Computed values

Cu2InGaO4 [P2/m], -2% uniaxial strain along [100] by revPBE+D3(BJ) → volume 12 Å³ per atom
Ti4V2CN [P-3m1] by r2SCAN+rVV10 → density of states within about 0.2 eV of the Fermi level 1.048 states/eV per atom
AgH4GaO4 [P2/m] by PBE+D3(BJ) → hole mass (harmonic mean over directions) 2.507 m_e
beta-Si3N4, started as P63/m by PW91 (remark: doubtful: it includes the strain energy of another functional's geometry) → formation energy -1.0 eV per atom; vs experimental value: formation enthalpy -828 kJ/mol, or -1.226 eV/atom (powder, 298.15 K, fluorine combustion calorimetry)
La2Sn2O7 pyrochlore, -3% biaxial strain in the (001) plane by PET-MAD-S 1.6+D3(BJ) (machine-learned potential) → energy relative to the unstrained cell 22.63 meV/atom, mean in-plane stress, positive in tension -8.967 GPa
MnVO4 [Cmmm], +2% biaxial strain in the (001) plane by PET-OMat-S (machine-learned potential) → energy relative to the unstrained cell 7.408 meV/atom, mean in-plane stress, positive in tension 5.760 GPa
As2S3, sheet, -1% uniaxial strain in its plane, at right angles to a shortest lattice vector by PBE+D4 → electron affinity 3.8 eV
Mo2TiNbN4 [Pmmm], on the lattice of Hf2TiNbN4 by rev-vdW-DF2 → density of states within about 0.2 eV of the Fermi level 0.671 states/eV per atom
Co11Pd3 [P3m1] by EAM (force field) → lowest optical phonon at the zone centre (negative if imaginary) 26.67 cm⁻¹
Ga2AlP3 [P3m1], -1.2% uniaxial strain along [1-100] by DFT (PBEsol) → mean transverse strain 0.295 %
Fe2SSe [P-6m2], at 4 GPa by DFT (r2SCAN) → volume 13 Å³ per atom
AlB5N4Sb2 [P3m1] by r2SCAN+rVV10 → density 4.280 g/cm³, mean distance to the nearest neighbour 1.846 Å, lattice constant a 2.797 Å, lattice constant c 21.80 Å, mean distance from the Sb site to its 3 nearest neighbours 2.456 Å
Li2TiMoO6 [Pmm2] by CHGNet 0.3.0 (machine-learned potential) (remark: doubtful: it relaxed to a cell whose proportions differ from the given one's by over 8%; without LO-TO splitting) → highest zone-center phonon 790 cm⁻¹
Ag3Zn3Sn2 [Pm] by DFT (PBEsol) → volume 18 Å³ per atom
wurtzite MgTe by DFT (PBEsol) → volume 33 Å³ per atom; vs experimental value: volume 33.00 Å³/atom (diffraction)
ZrSnS4 [P2/m] by PET-MAD-S 1.6+D3(BJ) (machine-learned potential) → volume 23 Å³ per atom
Fe3CoNi2 [C2/m] by DFT (PBE) → shortest distance from Ni to its first shell of neighbours 2.493 Å, longest distance from Ni to its first shell of neighbours 2.561 Å
SrLa2ZrO6 [P2_1/c] by DFT (PBEsol) (remark: doubtful) → hole mass (harmonic mean over directions) 1.803 m_e
L12 ScIn3, -2.4% uniaxial strain along [111] by DFT (PBEsol) → volume 22 Å³ per atom; vs experimental value: unstrained ScIn3 (Pm-3m): volume 22.18 Å³/atom (diffraction)
SnSiC2 [P-4m2], +0.5% biaxial strain in the (100) plane by HSE06@PBE → calculated band gap 1.8 eV
C14 ZrMn2 [P63/mmc] by DFT (PBE) → density of states within about 0.4 eV of the Fermi level 1.327 states/eV per atom
WSe3 [Cmcm] by DFT (PBEsol) → density 5.840 g/cm³, mean distance to the nearest neighbour 2.333 Å, lattice constant a 6.878 Å, lattice constant b 7.426 Å, lattice constant c 9.369 Å, mean distance from the Se site to its first shell of neighbours 2.365 Å
CuInO2 [R-3m], at 20 GPa by DFT (PBE) → volume 11 Å³ per atom
Pb3Ti2SnO9 [Pm], +1.5% biaxial strain in the (001) plane by LAK → volume 14 Å³ per atom